Computed values

* HfTiO4 in P-4m2: hybrid DFT (HSE06) calculated band gap 3.89 eV; vs experimental value: HfTiO4 (orthorhombic, Pbcn): optical gap 3.42 eV (film, as deposited, indirect allowed transition, XPS Hf:Ti 0.48:0.52, optical absorption)
* PbSi₃C₂Ge₂ in Pm, #6, uniaxial ε_[001] = +2%, ε_⊥ = 0: DFT-PBEsol calculated band gap 0.00 eV
* VMn₂Al in Pm-3m, #221: DFT (LDA) (remark: doubtful) calculated band gap 0.00 eV
* ordered SnSe₀.₇₅S₀.₂₅ in Pm-3m, #221: DFT-PBEsol (remark: doubtful: the gap is so narrow that the bands may be crossed or inverted) calculated band gap 0.04 eV; vs experimental value: SnSe0.75S0.25 (alloy, Pnma): band gap 0.99 eV (77 K)
* wurtzite AlN in P6₃mc, #186: r²SCAN0 calculated band gap 6.56 eV; vs experimental value: band gap 6.2 eV (wurtzite, 298 K)
* Lu₂Se₃ in R-3c, #167: DFT-PBEsol calculated band gap 1.80 eV
* Pb₂HfSnO₆ in I4mm, #107: rev-vdW-DF2 calculated band gap 2.38 eV
* Pb3S2Se in Immm, -1.5% uniaxial strain along [100]: optB88-vdW calculated band gap 0.51 eV
* PdIrSi₂ in Pmm2, #25: DFT-PBE calculated band gap 0.00 eV
* Ti3W3C5 in Cm, +1.6% biaxial strain in the (001) plane: WC calculated band gap 0.00 eV
* stishovite (SiO₂): PBE0@PBE calculated band gap 8.44 eV; vs experimental value: optical gap 8.75 eV (single crystal, 290 K, optical absorption threshold)
* LaLuTa₂O₈ in C2, #5, +2% (001) biaxial strain: DFT-PBE calculated band gap 4.09 eV
* Li2PtGa in F-43m: rSCAN calculated band gap 0.00 eV
* Si₂CGe in Pmn2₁, #31, applied [001]–[010] shear of +1.2%: vdW-DF-cx calculated band gap 0.00 eV
* ordered AlSb₀.₂₅P₀.₂₅As₀.₅ in Pm, #6, +1.5% [001] uniaxial strain: HSE06@PBE calculated band gap 1.15 eV
* Tl₂N₂O₃S₃ in Pm, #6: HSE06@PBE calculated band gap 1.23 eV